First-principles data

When tetragonal W-Mo-Sn compound WMoSn [I4/mmm] (ε_biax = -0.5% in the (001) plane) is calculated with CHGNet 0.3.0 (machine-learned potential) (remark: doubtful: it relaxed to a cell whose proportions differ from the given one's by over 8%), the V/N is 20 Å^3/atom.
When tetragonal Mg-Ag-Cu compound MgAg2Cu [I4/mmm] (ε_biax = -2.4% in the (110) plane) is calculated with DFT-PBEsol, the V/N is 15 Å^3/atom.
When tetragonal scheelite VBiO4 is calculated with vdW-DF2, the V/N is 14 Å^3/atom. When VBiO4 (Pbcn) is measured, the volume is 13.44 Å³/atom (diffraction).
We ran SevenNet-0 (machine-learned potential) on cubic Mg-Y-Sc-Al compound MgYScAl [F-43m] and found that its V/N is 23 Å^3/atom.
We ran PET-OMAD-S (machine-learned potential) on MoAlSi [Fdd2] and found that its V/N is 14 Å^3/atom.
We ran mBEEF on α-quartz SiO2 (at p = 4 GPa) and found that its V/N is 12 Å^3/atom. In experiments on SiO2 (P3121) at ambient pressure, the volume is 12.58 Å³/atom (diffraction).
We ran rMS-RPBEl on GaB2P3 [P3m1] and found that its V/N is 14 Å^3/atom.
When monoclinic Mg2SiGeO6 [C2/m] is calculated with SCAN+rVV10, the V/N is 9 Å^3/atom.